Calculated properties

1. skippenite (Bi2Se2Te), sheet, number of layers: 1: PBE+D3(BJ) calculated band gap 1.2 eV [lab value: bulk Bi2Se2Te (alloy, R-3m): band gap = 0.25 eV (ARPES at 10-80 K)]
2. hexagonal ordered Ta0.5Nb0.5N(11-20) in P-6m2, 8.8 Å thick film: DFT-LDA calculated band gap 0.0 eV